DFT results

Formula; Symmetry; Case; measured; Method; Remark; Formation energy E_f [eV]
Fe6 Pd1 Pt1; P4/mmm; Pt_Pd^× center, 32-atom simulation cell, with respect to the elemental phases; -; DFT (PBEsol); -; -0.56
RhO2; P42/mnm; neutral B interstitial, 24-atom cell, O-rich; -; SevenNet-l3i5 (machine-learned potential); -; -3.32
Al1 Ni3 Zn2; P4/mmm; Zn_Al^× center, 24-atom simulation cell, with respect to the elemental phases; -; SevenNet-0 (machine-learned potential); -; 0.89
Ga1 Se1; -; Se_Ga^× center in a sheet, 36-atom host supercell, Se-rich regime; -; SevenNet-0 (machine-learned potential); -; 0.66
C1 Pb1 Si1 Te1; -; Te_Pb^× center in a sheet, 36-atom simulation cell, with respect to the elemental phases; -; MACE-MPA-0 (machine-learned potential); -; 0.12
As1 Ga1 Sc2 Ta2; F222; V_As^× center, 36-atom simulation cell, with respect to the elemental phases; -; SevenNet-l3i5 (machine-learned potential); -; 3.44
H1 Na1; Fm-3m; V_H^× center, 32-atom host supercell, H-rich regime; -; MACE-MPA-0 (machine-learned potential); -; 0.87
Ca1 O6 Ru2 Sr1; Amm2; V_O^× center (site 2 of 4), 30-atom simulation cell, with respect to the elemental phases; -; MACE-MPA-0 (machine-learned potential); -; 3.74
Pb4 Se4 Sn1 Te1; Cm; Te_i^× center, 30-atom simulation cell, with respect to the elemental phases; -; DFT (PBE); doubtful: it includes the strain energy of another functional's geometry; 2.88
α-Ta; -; V_Ta^× center, 32-atom simulation cell, with respect to the elemental phases; Ta (Im-3m): vacancy formation energy 2.9 eV (by positron annihilation); SevenNet-0 (machine-learned potential); -; 2.65
Ge1 N8 Si5; Pm; V_N^× center (site 3 of 8), 28-atom simulation cell, with respect to the elemental phases; -; r2SCAN meta-GGA; -; 3.80
TaNb3Sb4; Pmm2; neutral Sb-on-Ta antisite, 32-atom cell, from the pure elements; -; DFT (PBEsol); doubtful: it includes the strain energy of another functional's geometry; 2.06
Hf1 Si4 Ti1; P21/m; V_Hf^× center, 24-atom simulation cell, with respect to the elemental phases; -; MACE-MPA-0 (machine-learned potential); -; 3.69
Ge3 Si5; Pm; Si_i^× center, 32-atom host supercell, Ge-rich regime; -; DFT (PBE); doubtful; 3.47
4H-ZnS; P63mc; neutral S vacancy (site 2 of 2), 32-atom cell, S-rich; -; MACE-MPA-0 (machine-learned potential); -; 3.80
Al2PAs; R3m; neutral P interstitial, under -1% of biaxial strain in the (0001) plane ({111} on the underlying cubic axes), 28-atom cell, from the pure elements; -; DFT (PBEsol); -; 2.96